How well do first-principles methods describe ThRh3 (Pm-3m)?

Lattice constant a. Calculations give 4.102 Å with vdW-DF3-opt2, 4.212 Å with BLYP, 4.079 Å with DFT-HSE06, 4.102 Å with optB86b-vdW, 4.039 Å with DFT (LDA), 4.162 Å with B3LYP, 4.269 Å with vdW-DF2, 4.103 Å with DFT-r2SCAN, 4.127 Å with DFT-PBE, 4.135 Å with optB88-vdW, 4.068 Å with DFT-PBEsol, 4.088 Å with PBE0, 4.178 Å with rVV10 and 4.026 Å with HSE06+D3. In the lab it is 4.11 Å (AuCu3 type, polycrystal, 298 K, about 2% off stoichiometry, Rh-poor, X-ray powder diffraction) and 4.148 Å (L1_2).

Formation energy. Calculations give -0.63 eV/atom with RPA, on the r²SCAN structure, -0.745 eV/atom with r²SCAN+SOC, -0.729 eV/atom with r²SCAN+rVV10, -0.896 eV/atom with HSEsol, -0.681 eV/atom with DFT-PBEsol, -0.707 eV/atom with RPBE, -0.705 eV/atom with revPBE, -0.832 eV/atom with r²SCANh, -0.701 eV/atom with DFT-PBE, -0.946 eV/atom with PBE0, -0.734 eV/atom with DFT-r2SCAN, -0.708 eV/atom with r²SCAN-L, -0.687 eV/atom with DFT (LDA) and -0.766 eV/atom with BLYP. Measurements give -241 kJ/mol, or -0.625 eV/atom (formation enthalpy, high-temperature direct synthesis calorimetry) and -321.7 kJ/mol, or -0.8335 eV/atom (formation enthalpy, cubic, 298 K).

Band gap. Calculations give 0.00 eV with AM05+SOC, 0.00 eV with DFT (LDA), 0.00 eV with r²SCAN+SOC, 0.00 eV with DFT-r2SCAN, 0.00 eV with DFT-PBE, 0.00 eV with DFT-PBEsol and 0.00 eV with r²SCAN+rVV10. In the lab it is 0 eV (AuCu3 type, metallic, no gap).